Simulation summary

Task: estimate the DD-r²SCANH result for a neutral Cu antisite on the Sr site (CuSr) in SrCuBiS₃ (Cmcm) (36-atom supercell).
Answer: calculated widest DOS gap near the Fermi level EF 1.108 eV, calculated gap between the highest occupied and lowest unoccupied levels 1.103 eV, total spin magnetic moment of the cell 1 μB and max. atomic spin moment ms 0.365 μB

Q: What does mBEEF give for a neutral native P interstitial (Pᵢ) in Ga₆PSb₅ (Pmm2) (24-atom supercell)?
A: The calculated widest DOS gap near the Fermi level EF is 0.293 eV and the calculated gap between the highest occupied and lowest unoccupied levels is 0.000 eV.

Task: estimate the DD-r²SCANH result for As-site Ge (GeAs) (site 2 of 2) in In₇P₃As₄ (R3) (1 in every 8 substituted).
Answer: calculated widest DOS gap near the Fermi level EF 0.401 eV and max. atomic spin moment ms 0.114 μB

Q: What does HSE06 hybrid DFT give for WMoS₂Te₂ (R3m)?
A: The calculated widest DOS gap near the Fermi level EF is 0.645 eV and the calculated gap between the highest occupied and lowest unoccupied levels is 0.645 eV.

Q: What does TM give for a neutral vacant Te site (VTe) (site 2 of 2) in TlAsTe₂ (R3m) (28-atom supercell)?
A: The calculated widest DOS gap near the Fermi level EF is 0.641 eV and the calculated gap between the highest occupied and lowest unoccupied levels is 0.000 eV.
In experiments on undoped TlAsTe2 (amorphous), the optical gap is 0.62 eV (300 K).

Q: What does vdW-DF-cx give for Se substituting for As (next to 2 Al and 2 B) in AlBAs2 (P-4m2) (1 in 16)?
A: The calculated widest DOS gap near the Fermi level EF is 0.510 eV and the calculated gap between the highest occupied and lowest unoccupied levels is 0.000 eV.

Task: estimate the DD-RSH-CAM result for orthorhombic MgSiN₂ (Pna2₁).
Answer: calculated widest DOS gap near the Fermi level EF 6.529 eV and calculated gap between the highest occupied and lowest unoccupied levels 6.529 eV
Measurements on it find a band gap of 5.6 eV (wurtzite-type superstructure, orthorhombic, powder, X-ray absorption and emission spectroscopy).

Task: estimate the HSE06 hybrid DFT result for S-site P (PS) (site 2 of 2) in CsScS₂ (R3m) (1 in every 14 substituted).
Answer: calculated widest DOS gap near the Fermi level EF 1.136 eV, calculated gap between the highest occupied and lowest unoccupied levels 1.036 eV, total spin magnetic moment of the cell 1 μB and max. atomic spin moment ms 0.504 μB